{"compound": "InPS4", "space_group": "I-4", "system": "structure from r2SCAN relaxation", "method": "HLE17", "calculated band gap Eg [eV]": 2.88, "lab value": "band gap 3.44 eV"}
{"compound": "α-Li2O", "system": "structure from r2SCAN relaxation", "method": "HSE06", "calculated band gap Eg [eV]": 6.65, "lab value": "band gap 8.0 eV"}
{"compound": "P2S8Zn3", "space_group": "P-4n2", "system": "structure from r2SCAN relaxation", "method": "r²SCAN0", "calculated band gap Eg [eV]": 4.38, "lab value": "band gap 3.12 eV (optical)"}
{"compound": "CuNb3O8", "space_group": "P21/c", "system": "structure from r2SCAN relaxation", "method": "HSE06", "calculated band gap Eg [eV]": 1.76, "lab value": "band gap 1.3 eV (300 K)"}
{"compound": "InNaSe2", "space_group": "R-3m", "method": "HSE06", "calculated band gap Eg [eV]": 1.88}
{"compound": "As2O5", "space_group": "P212121", "method": "HSE06", "calculated band gap Eg [eV]": 3.72}
{"compound": "half-Heusler HoNiSb", "method": "r²SCANh", "remark": "4f levels left out", "calculated band gap Eg [eV]": 0.68, "lab value": "band gap 0.15 eV (thermal activation gap)"}
{"compound": "tetragonal scheelite BiVO4", "space_group": "I41/a", "system": "on the r2SCAN structure", "method": "an optimally tuned hybrid with spin-orbit coupling", "calculated band gap Eg [eV]": 3.18}